{"formula": "Mg4SSe3", "sg": "Pm", "xc": "vdW-DF-cx", "calculated energy gap [eV]": 2.86}
{"formula": "SiZrO4", "sg": "P-4m2, No. 115", "case": "at 3 gigapascals", "xc": "PBEsol", "calculated energy gap [eV]": 2.10, "measured": "SiZrO4 (I41/amd) at ambient pressure: band gap = 7.1 eV (estimate from synchrotron-excited luminescence spectra)"}
{"formula": "HfZr2SiO8", "sg": "Pmm2", "xc": "PBEsol", "calculated energy gap [eV]": 1.76}
{"formula": "AlCo2IrTi2", "sg": "Amm2, No. 38", "xc": "PBEsol", "calculated energy gap [eV]": 0.00}
{"formula": "GaSe", "case": "sheet", "xc": "HSE06", "calculated energy gap [eV]": 3.09}
{"formula": "ordered InSe0.75S0.25", "sg": "P-6m2, No. 187", "xc": "PBE+D3(BJ)", "calculated energy gap [eV]": 0.35}
{"formula": "Zn2Sn3O5", "sg": "R-3m, No. 166", "xc": "PBEsol+U", "calculated energy gap [eV]": 0.00}
{"formula": "Zr2HfN3", "sg": "P-6m2, No. 187", "xc": "AM05", "calculated energy gap [eV]": 0.00}
{"formula": "HfAl2PbO6", "sg": "Imm2, No. 44", "case": "-3% (010) biaxial strain, out-of-plane dimension fixed", "xc": "HSE06@PBE", "calculated energy gap [eV]": 4.30}
{"formula": "SnHfO4", "sg": "Cmmm, No. 65", "case": "uniaxial [001] strain of +2.4%, laterally clamped", "xc": "GW (G0W0@PBE)", "calculated energy gap [eV]": 3.69}
{"formula": "GaCuI4", "sg": "I-4, No. 82", "case": "biaxially strained by +1.5% in the (001) plane", "xc": "HSEsol", "calculated energy gap [eV]": 2.81}
{"formula": "ordered GeS0.5Se0.25Te0.25", "sg": "Pm, No. 6", "case": "uniaxial [100] strain of +2%, laterally clamped", "xc": "LDA", "calculated energy gap [eV]": 0.73}
{"formula": "zinc-blende GaN", "sg": "F-43m", "xc": "HSE06", "calculated energy gap [eV]": 2.76, "measured": "band gap = 3.3 eV (cubic)"}
{"formula": "hexagonal LiI", "case": "biaxially strained by -0.75% in the (0001) plane", "xc": "HSE03", "calculated energy gap [eV]": 5.30, "measured": "LiI (P63mc): optical gap = 6.12 eV (film, exciton spectrum)"}
{"formula": "ordered InTe0.5S0.5", "sg": "Ama2, No. 40", "case": "at 4 gigapascals", "xc": "PBEsol", "calculated energy gap [eV]": 0.00}
{"formula": "CdS", "sg": "P63/mmc", "case": "-1% uniaxial strain along [11-20]", "xc": "PBEsol+D3(BJ)", "calculated energy gap [eV]": 0.60, "measured": "unstrained CdS (hexagonal, P63mc): band gap = 2.42 eV"}
{"formula": "LiMg2Ge", "sg": "Fm-3m", "case": "on the lattice of LiAg2Ge", "xc": "PW91", "calculated energy gap [eV]": 0.00}
{"formula": "HfSSe", "sg": "P3m1", "case": "-0.75% uniaxial strain along [1-100]", "xc": "HSE06@PBE", "calculated energy gap [eV]": 1.25}
{"formula": "ordered CuIn0.5Al0.5O2", "sg": "P-3m1, No. 164", "case": "biaxially strained by +2% in the (10-10) plane", "xc": "PBE+D3(BJ)", "calculated energy gap [eV]": 0.55}
{"formula": "ordered YIn0.5Ga0.5S3", "sg": "P-6m2, No. 187", "case": "at 6 gigapascals", "xc": "HSE06@PBE", "calculated energy gap [eV]": 1.45}
{"formula": "V2Se5", "sg": "Pbam, No. 55", "xc": "LAK", "calculated energy gap [eV]": 0.00}
{"formula": "Al3ScLa2S9", "sg": "Cmmm, No. 65", "case": "at 6 gigapascals", "xc": "PBE", "calculated energy gap [eV]": 0.00}
{"formula": "Al2AsSb", "sg": "P3m1", "case": "-3% biaxial strain in the (0001) plane, other dimensions held", "xc": "GW (G0W0@PBE)", "calculated energy gap [eV]": 1.13}
{"formula": "BaPd2PSb", "sg": "P4mm", "case": "on the lattice of BaPd2PAs", "xc": "PBE", "calculated energy gap [eV]": 0.00}
{"formula": "TaWMoP3", "sg": "Amm2", "case": "-1.2% uniaxial strain along [100]", "xc": "r²SCAN+rVV10+SOC", "calculated energy gap [eV]": 0.00}
{"formula": "Sr5Sb3O12", "sg": "P-1, No. 2", "case": "[010] axis strained uniaxially by -0.8%", "xc": "PBE", "calculated energy gap [eV]": 0.00}
{"formula": "GaIn2P3", "sg": "Imm2, No. 44", "xc": "HSE06@PBE", "calculated energy gap [eV]": 1.54}
{"formula": "NaLiY2Se4", "sg": "Cm", "xc": "r2SCAN", "calculated energy gap [eV]": 1.79}
{"formula": "Ga6AsSb5", "sg": "Cm, No. 8", "case": "biaxially strained by -1% in the (001) plane", "xc": "PBEsol", "calculated energy gap [eV]": 0.00}
{"formula": "WMoTe4", "sg": "P-3m1", "xc": "HSE06@PBE", "calculated energy gap [eV]": 1.11}
{"formula": "WTiO5", "sg": "Pmn21, No. 31", "xc": "LDA", "calculated energy gap [eV]": 0.39}
{"formula": "Heusler InAg2Li", "sg": "Fm-3m, No. 225", "xc": "r2SCAN", "calculated energy gap [eV]": 0.00}